DFT results

Task: estimate the PBE+U result for Ga7Cu4Eu3 (C2/m).
Answer: formation energy -0.3 eV per atom

Task: estimate the r²SCAN result for TaIr3O8 (Cmmm).
Answer: density of states within about 0.4 eV of the Fermi level 0.337 states/eV per atom

Q: What does HSE06@PBE give for ordered Si0.5Sn0.5 (P6_3mc) (P = 2 GPa)?
A: The calculated band gap is 1.0 eV.

Q: What does PBE give for CeSi (Pnma) (uniaxial strain ε = -1% along [010])?
A: The lattice constant a is 8.219 Å, the lattice constant b is 3.850 Å, the lattice constant c is 5.856 Å, the density is 6.030 g/cm³, the mean distance to the nearest neighbour is 2.746 Å and the shortest distance from Ce to its first shell of neighbours is 3.030 Å.
In experiments on CeSi (Pnma), a = 8.3, b = 3.955, c = 5.952 Å (diffraction, on the paper's own axes). In experiments on unstrained CeSi (Pnma), the density is 5.694 g/cm³ (X-ray).

Q: What does r2SCAN+rVV10 give for Al2BaB2O7 (R32) (remark: doubtful)?
A: The hole mass (harmonic mean over directions) is 4.539 m_e.

Task: estimate the HSE06 result for ordered Cd0.25Zn0.75O (Pm).
Answer: calculated smallest direct gap 1.922 eV
Measurements on Cd0.25Zn0.75O (alloy, P63mc) find a band gap of 2.46 eV (film, near-band-edge luminescence).

Task: estimate the PBE result for VMoN2 (R-3m) (on the lattice of ZrMoN2).
Answer: magnetic moment 0.4 μB per atom

Task: estimate the PBE+U result for K3LiVO4 (C2/c).
Answer: formation energy -2.0 eV per atom

Task: estimate the PBEsol result for MgCdZn2O4 (Pm).
Answer: volume 13 Å³ per atom

Q: What does PBEsol give for Ga2AlN3 (Cmc2_1)?
A: The volume is 11 Å³ per atom.

Task: estimate the LDA result for thortveitite-type Mn2P2O7 (C2/m) (biaxially strained by -1% in the (100) plane).
Answer: lattice constant a 6.595 Å, lattice constant b 8.359 Å, lattice constant c 4.468 Å, density 3.913 g/cm³, mean distance to the nearest neighbour 1.633 Å and shortest distance from Mn to its first shell of neighbours 2.075 Å
In the lab, Mn2P2O7 (C2/m) shows a = 6.62, b = 8.578, c = 4.538 Å (powder, 296 K, X-ray diffraction, on the paper's own axes). In the lab, unstrained Mn2P2O7 (C2/m) shows a density of 3.707 g/cm³ (298 K).

Task: estimate the HSE06 result for CoSnF6 (Fm-3m).
Answer: magnetic moment 0.4 μB per atom

Q: What does AM05 give for CoRu (Pm)?
A: The magnetic moment is 0.4 μB per atom.

Task: estimate the vdW-DF-cx result for NbSe2F (Amm2).
Answer: volume 27 Å³ per atom

Task: estimate the PBEsol result for Ti2N2O (Cmc21) (-3% biaxial strain in the (100) plane, other dimensions held).
Answer: calculated smallest direct gap 2.299 eV

Task: estimate the PBE result for InBiO3 (Pnma) (biaxially strained by +1% in the (001) plane).
Answer: lattice constant a 6.157 Å, lattice constant b 8.301 Å, lattice constant c 5.626 Å, density 8.589 g/cm³, mean distance to the nearest neighbour 2.221 Å and shortest distance from Bi to its first shell of neighbours 2.215 Å
Experimentally, InBiO3 (Pnma) has a = 5.955, b = 8.386, c = 5.602 Å (diffraction, on the paper's own axes).

Task: estimate the PBE result for cubic Mn3Ga (Fm-3m) (-1% biaxial strain in the (001) plane) (remark: not the ground state).
Answer: magnetic moment 1.0 μB per atom
When Mn3Ga (cubic D0_3, Fm-3m) is measured, the saturation moment per atom is 0.133 μB (film, 300 K, on V-buffered MgO, possible atomic disorder).

Q: What does GW (G₀W₀@PBE) give for Janus SnSSe?
A: The calculated smallest direct gap is 1.816 eV.

Task: estimate the GFN1-xTB (tight binding) result for ordered Sn0.875Si0.125 (P3m1) (biaxially strained by -0.75% in the (10-10) plane).
Answer: energy relative to the unstrained cell 0.993 meV/atom and mean in-plane stress, positive in tension -0.639 GPa

Q: What does HSE06 give for ReMo3S5Se3 (P3m1) (biaxially strained by +1.6% in the (0001) plane) (remark: doubtful: the k-mesh, or the interpolation on it, may be too coarse)?
A: The largest spin moment on one atom is 0.602 μB.

Q: What does LAK give for Sc2CO (R-3m) (remark: doubtful: it includes the strain energy of another functional's geometry)?
A: The formation energy is -2.1 eV per atom.

Q: What does Stillinger-Weber (force field) give for Cd8S2Se3Te3 (Pm)?
A: The lowest optical phonon at the zone centre (negative if imaginary) is 44.19 cm⁻¹.

Q: What does SevenNet-l3i5 (machine-learned potential) give for NiCeSrO4 (I4mm)?
A: The lowest optical phonon at the zone centre (negative if imaginary) is -108.8 cm⁻¹.

Task: estimate the AM05 result for Mg4IBr7 (Cm) (remark: doubtful).
Answer: hole mass (harmonic mean over directions) 1.123 m_e

Q: What does PBEsol give for TiPdAgGa (F-43m)?
A: The volume is 15 Å³ per atom.

Q: What does PBE give for SnMn3 (P6_3/mmc) (in the ferromagnetic phase)?
A: The formation energy is 0.1 eV per atom.

Task: estimate the PBEsol result for a free-standing 2D crystal of MoS2 (remark: doubtful).
Answer: hole mass (harmonic mean over directions) 2.944 m_e

Task: estimate the MACE-MPA-0 (machine-learned potential) result for Zr3CaSr2O9 (P4/mmm) (P = 4.5 GPa).
Answer: volume 14 Å³ per atom

Q: What does HSE06 give for ScB3Sb4 (Imm2) (P = 3 GPa)?
A: The calculated band gap is 0.0 eV.

Q: What does PET-MAD-S 1.6+D3(BJ) (machine-learned potential) give for Hf2SSe3 (P-3m1) (P-3m1 order with 25% unlike pairs)?
A: The shear modulus (Hill average) is 23.00 GPa, the Young's modulus (Hill average) is 56.45 GPa, the highest zone-centre vibration of the computed cell is 301.2 cm⁻¹, the energy relative to the P3m1 order is 0.023 meV/atom and the Poisson's ratio (Hill average) is 0.227.

Q: What does WC give for Ru2SrBaO6 (Imm2) (+2% biaxial strain in (001), no Poisson relaxation)?
A: The density of states within about 0.2 eV of the Fermi level is 0.470 states/eV per atom, the spin polarisation near the Fermi level is -15.94 % and the largest spin moment on one atom is 1.143 μB.

Q: What does LDA give for Zn2Cd2TeSe3 (Fmm2) (remark: without LO-TO splitting)?
A: The highest zone-center phonon is 217 cm⁻¹.